DFT-r2SCAN run on orthorhombic C3GeSi2 (Cmc21), (310) slab finished: E_surf = 2.43 J m⁻²
DFT-HSE06 run on Mn2CrMo2O12 (Pbcn) finished: calculated energy gap = 2.25 eV
DFT-r2SCAN run on NaCoTiO4 (Pmmn) finished: density ρ = 4.05 g/cm^3, energy above the convex hull of competing phases = 38 meV/atom, cohesive energy of the solid = 5.44 eV per atom
G0W0@r2SCAN, with the vacuum from r2SCAN run on Zn2Sc2O5 (R3m), (11-20) surface finished: electron affinity χ of the lowest-energy surface from G_0W_0 = 1.98 eV, ionisation potential of the most stable crystal face from one-shot GW = 6.66 eV
DFT-HSE06 run on Ra3SnSi3Se (Pnma) finished: calculated smallest direct gap = 1.36 eV, calculated band gap with SOC = 1.34 eV
DFT-r2SCAN run on tetragonal Ba3O6Y2 (I4/mmm) finished: mean atomic volume = 18.7 Å^3/atom
r2SCAN+rVV10 run on rock-salt CsF (Fm-3m) finished: E_form = -2.92 eV per atom [experimental value: formation enthalpy = -553.4 kJ/mol (298.15 K, evaluated thermochemical data)]
DFT-r2SCAN run on cubic GePdSe (P213) finished: G = 56.5 GPa, elastic modulus (E) = 145 GPa
DFT-r2SCAN run on trigonal Al2Ca2Ge2Te (P3m1) finished: E_form = -0.83 eV per atom
DFT-r2SCAN run on orthorhombic AcF5K2 (Cmcm) finished: bulk elastic modulus = 27 GPa
DFT-r2SCAN run on cubic BRh6Y2 (Fm-3m) finished: G = 86 GPa, elastic modulus (E) = 223 GPa
HSE06 with spin-orbit coupling where it matters, averaged at 300 K, over all directions run on orthorhombic Al2GeMgTe3Zn (Pmm2) finished: ⟨mh*⟩ (HSE06) = 0.77 m_e